TaO3 (space group Pm-3m) / r²SCAN / average volume per atom: 15.1 Å³ per atom
monoclinic NaSbS2 (space group C2/c) / DD-r2SCANH with spin-orbit coupling / calculated band gap E_g: 1.60 eV; vs measured: band gap 1.73 eV (monoclinic, powder, 300 K, UV-Vis diffuse reflectance)
La2FePtO6 (space group C2/m) / r²SCAN / formation energy: -2.41 eV per atom
PbAl2S4 (space group I422) / r²SCAN / ε_elec from r2SCAN: 6.28
InTeCl (space group P21/c) / r2SCAN+rVV10 / hole effective mass in the heaviest direction: 11.6 m_e / energy separation between the highest and second-highest valence bands at the VBM k-point: 0.33 eV / minimum energy separation to the next conduction band for states near the CBM: 0.00 eV / minimum energy spacing between the highest and second-highest valence bands near the band edge: 0.01 eV / abs(E_c↑ − E_c↓): 0.00 eV / abs(E_v↑ − E_v↓): 0.00 eV
BiPo (space group P-3m1) / r²SCAN / formation energy: -0.14 eV per atom
W3Os3ZnSb2 (space group Imm2) / a learned potential, on a structure that the potential relaxed and DFT didn't / volume after relaxation with a machine-learning interatomic potential instead of DFT: 18.31 Å³ per atom / energy of formation ΔE_f from a machine-learned interatomic potential at the geometry optimized with that potential rather than DFT: 0.303 eV per atom / MLIP energy above competing phases (MLIP-relaxed structure, no DFT relaxation): 362 meV atom⁻¹
Na3In2As3 (space group Pmmn) / r²SCAN / average volume per atom: 25.3 Å³ per atom
ScMg4 (space group R-3m) / r²SCAN / magnetic moment: 0.00 μ_B/atom
La4Ti3O12 (space group R-3) / r²SCAN / ε_elec from r2SCAN: 5.50
BeScON (space group P3m1) / DD-r2SCANH / calculated band gap E_g: 4.39 eV
Na3CdTcO6 (space group C2) / r2SCAN with independent particles and HSE06's gap, where absorption reaches 1 per μm / photon energy at α = 1 × 10⁴ cm⁻¹: 2.18 eV
Mg3BN3 (space group P-6m2) / r2SCAN+rVV10 / average volume per atom: 12.3 Å³ per atom; vs measured: Mg3BN3 (P63/mmc): volume 12.46 Å³/atom (diffraction)
LuBe13 (space group Fm-3c) / r²SCAN / flat-surface solar absorptance: 45 % / −ε_1/ε_2 at 555 nm: 0.00 / optical reflectance for 555 nm light: 49 % / T_vis (daylight, 10 nm thick film): 27 % / absolute reflectance anisotropy between polarizations at 555 nm: 0 points / ω_p,mid/ω_p,max (principal values): 1
LiMoAlSi (space group F-43m) / r²SCAN / theoretical density: 4.75 g/cm^3 / energy relative to competing phases: 386 meV atom⁻¹ / cohesive energy: 3.84 eV per atom / density of states at the Fermi level: 0.46 per eV per atom
CaIrSb (space group F-43m) / PBEsol / formation energy: -0.40 eV per atom
Li3Sn2Cl7 (space group P1) / r2SCAN+rVV10 (remark: without LO-TO splitting) / top zone-centre optical mode: 379 1/cm
VSi (space group P213) / r²SCAN / average volume per atom: 13.1 Å³ per atom
ThC2 (space group P3121) / PBEsol / calculated band gap E_g: 0.00 eV; vs measured: ThC2 (C2/c): band gap 0 eV (metallic, no gap)
CsRbAu2Cd (space group Imm2) / r²SCAN / theoretical density: 7.39 g/cm^3 / energy relative to competing phases: 53 meV atom⁻¹ / cohesive energy: 2.12 eV per atom / density of states at the Fermi level: 0.41 per eV per atom
Y2PBr2 (space group P-3m1) / optB86b-vdW / formation energy: -1.86 eV per atom
YAuCl6 (space group C2) / r2SCAN+D4 / theoretical density: 3.55 g/cm^3 / energy relative to competing phases: 102 meV atom⁻¹
CsSrF3 (space group Pm-3m) / r²SCAN (remark: without LO-TO splitting) / top zone-centre optical mode: 355 1/cm
Pd3InH (space group Pm-3m) / r²SCAN / electrical resistivity due to phonon scattering at room temperature in the direction of highest conductivity, calculated with r²SCAN: 14.34 micro-ohm cm
Na2MgCl4 (space group Pc), no spin / r²SCAN / average volume per atom: 28.4 Å³ per atom
Y4O5S (space group P-3m1) / rev-vdW-DF2 / calculated band gap E_g: 3.08 eV
CsRb2AuO2 (space group Pnnm) / r²SCAN / magnetic moment: 0.00 μ_B/atom
CsNb6Se8 (space group P-3) / r2SCAN+rVV10 / average volume per atom: 21.1 Å³ per atom
NaPd3H2 (space group Cmmm) / r²SCAN / formation energy: -0.19 eV per atom
BrCl (space group Cmcm), no spin / r2SCAN+rVV10 / average volume per atom: 28.1 Å³ per atom
Ba2AuSb2Cl (space group Pm) / r2SCAN+rVV10 / magnetic moment: 0.00 μ_B/atom
ordered W0.5Mo0.5O3 (space group Pc) / r2SCAN+rVV10 / low-frequency dielectric constant: 29.4